Calculated properties

Formula & Space group & Case & Functional & Remark & Result & experiment \\
\hline
Cs$_{3}$VO$_{4}$ & Imm2, no. 44 & fixed Tl$_{3}$VO$_{4}$ cell & GGA-PBEsol & - & calculated minimum direct band gap 4.101 eV & - \\
NbAuAl & P$\bar{6}$m2, no. 187 & - & GAM & - & (ρλ)_ab 13.56 10⁻¹⁶ Ω m²; out-of-plane (c-axis) ρλ product 17.88 10⁻¹⁶ Ω m² & - \\
CaY$_{4}$Se$_{7}$ & Cm, no. 8 & - & GGA-PBEsol & - & electron effective mass 0.56 m_e & - \\
Co2C & Pnnm & +2.4% uniaxial strain along [100] & GGA-PBEsol & - & lowest zone-center optical phonon frequency (negative if imaginary) 137.9 cm⁻¹ & - \\
BeCdSi$_{2}$As$_{4}$ & I$\bar{4}$, no. 82 & - & GGA-PBEsol & doubtful & mean clamped-ion dielectric constant 12.64; long-wavelength refractive index n$_{∞}$ averaged over polarisation directions 3.555 & - \\
rutile GeO$_{2}$ & - & -0.75% equibiaxial strain in (110) & r²SCAN & - & volume per atom 9.2 Å3/atom & unstrained GeO2 (P42/mnm): volume = 9.22 Å³/atom (diffraction) \\
HfTiN$_{2}$ & I4$_{1}$/amd, no. 141 & - & r²SCAN & - & enthalpy of formation -1.89 eV per atom & - \\
BaCaTe2 & R3m & - & r²SCAN & without LO-TO splitting & highest phonon wavenumber at q = 0 (without LO–TO splitting) 194 cm⁻¹ & - \\
IrRh7 & Fm-3m & - & HSE & - & average DOS within approximately ±0.2 eV of the Fermi level 0.887 states/eV per atom; Hill shear modulus 186.4 GPa; Young's modulus E in the Hill approximation 465.3 GPa; elastic modulus C$_{11}$ 505.1 GPa; elastic modulus C$_{12}$ 208.8 GPa; elastic modulus C$_{44}$ 217.4 GPa & - \\
Cu3Au-type TiIr$_{3}$ & - & +1% equibiaxial strain in (111) & GGA-PBEsol & without LO-TO splitting & highest phonon wavenumber at q = 0 (without LO–TO splitting) 218 cm⁻¹ & - \\
Zr$_{3}$MoAu$_{2}$ & P4/mmm, no. 123 & - & mBEEF & doubtful: it includes the strain energy of another functional's geometry & enthalpy of formation -0.50 eV per atom & - \\
GaVO$_{4}$ & P2/c, no. 13 & - & HSE06+BSE & - & E$_{B}$ of the lowest-lying direct exciton 0.321 eV; E$_{X}$ (lowest bright state) 2.592 eV & - \\
Si$_{3}$GeSn$_{2}$ & I$\bar{4}$m2, no. 119 & +3% equibiaxial strain in (001) & DFT-LDA & - & energy difference ΔE with respect to the unstrained lattice 14.55 meV atom⁻¹; ⟨σ$_{∥}$⟩ (tension positive) 3.126 GPa & - \\
Ba$_{2}$V$_{3}$O$_{9}$ & P2$_{1}$, no. 4 & +0.5% equibiaxial strain in (001) & r2SCAN+rVV10 & - & volume per atom 14.6 Å3/atom & unstrained Ba2V3O9 (P21): volume = 14.70 Å³/atom (diffraction) \\
CsRbLa$_{2}$O$_{4}$ & P$\bar{6}$m2, no. 187 & +3% biaxial strain parallel to (0001), zero out-of-plane strain & r2SCAN+D3(BJ) & without LO-TO splitting & highest phonon wavenumber at q = 0 (without LO–TO splitting) 411 cm⁻¹ & - \\
Sc$_{3}$AuIn$_{2}$ & P4/mmm, no. 123 & - & TM & - & average DOS within approximately ±0.4 eV of the Fermi level 0.840 states/eV per atom & - \\